First-principles data

LDA predicts that a sheet of HfS2 [R-3m] (3 layers) has a cleaving energy of 0.15 J/m^2. LDA predicts that the F_O defect (site 1 of 3) in IrO8S2 [C2/m] (1 in 24) has a calculated maximum bandgap in the neighbourhood of the Fermi energy of 1.580 eV and a calculated gap between the highest occupied and lowest unoccupied levels of 0.000 eV. r2SCAN+rVV10 gives the (0001) surface of IrZn2Ge [P63/mmc] (8.2 Å film) a density of states N(E) averaged over approximately EF ± 0.2 eV of 0.224 states/eV per atom. Hartree-Fock predicts that the neutral V_Ti defect in Cl3N3Ti [P-1] (28-atom cell) has a total spin moment ms of the cell of 2 μB and a largest local spin magnetic moment μ_spin of 0.439 μB. HSE12+SOC predicts that the (100) surface of SrTiN2 [P4/nmm] (13.5 Å film) has a calculated bandgap of 2.75 eV. Experimentally, bulk SrTiN2 (P4/nmm) has a band gap of 1.63 eV (polycrystal, optical absorption edge). HSE06 predicts that the neutral V_Sr defect in Pb3SrTe4 [Cmmm] (32-atom cell, from the pure elements) (remark: doubtful: it includes the strain energy of another functional's geometry) has an E_f of 5.78 eV. optB86b-vdW gives the Ta_Zr defect (8-fold site) in NiSb3Zr5 [P63/mcm] (1 in 20) a density of states N(E) averaged over approximately EF ± 0.4 eV of 0.665 states/eV per atom. HSE06+D3(BJ) predicts that S2Sn [R-3m] has a calculated maximum bandgap in the neighbourhood of the Fermi energy of 2.162 eV and a calculated gap between the highest occupied and lowest unoccupied levels of 2.162 eV. In the lab, S2Sn (P-3m1) shows a band gap of 2.17 eV. HSE06 predicts that the neutral Sc_Pd defect (next to 3 In and 6 Sc) in In4Pd2Sc3 [P-6] (27-atom cell) has a density of states N(E) averaged over approximately EF ± 0.4 eV of 0.372 states/eV per atom. SOGGA predicts that the Ta_W defect in Rh3W [P63/mmc] (1 in 6) has a density of states N(E) averaged over approximately EF ± 0.4 eV of 0.675 states/eV per atom. r2SCAN predicts that the Ti_V defect in GeTaV [P-62m] (1 in 9) has a density of states N(E) averaged over approximately EF ± 0.4 eV of 0.400 states/eV per atom, an electron spin polarization in an energy window around EF of 8.65 %, a total spin moment ms of the cell of 11.19 μB and a largest local spin magnetic moment μ_spin of 1.395 μB. PBEsol predicts that the neutral V_Si defect (6-fold site) in MgPt4ScSi2 [Amm2] (24-atom cell, from the pure elements) has an E_f of 2.54 eV. r2SCAN+D3(BJ) predicts that a neutral La vacancy in LaHfNO2 [I212121] (30-atom cell, from the pure elements) (remark: doubtful: it includes the strain energy of another functional's geometry) has an E_f of 10.11 eV. r2SCAN predicts that CaPtIn6 [P4/mmm] has a density of states N(E) averaged over approximately EF ± 0.4 eV of 0.301 states/eV per atom. HSE06 gives rock-salt ILi (110) (10.5 Å film) a mean nearest-neighbor separation of 2.844 angstrom, a slab thickness between the outermost nuclei of 8.587 angstrom and a shortest nearest-neighbor distance of 2.746 angstrom. LDA predicts that Al2Cu4Ni (010) [Cm] (3.6 Å film) has a vacuum work function of 4.65 eV.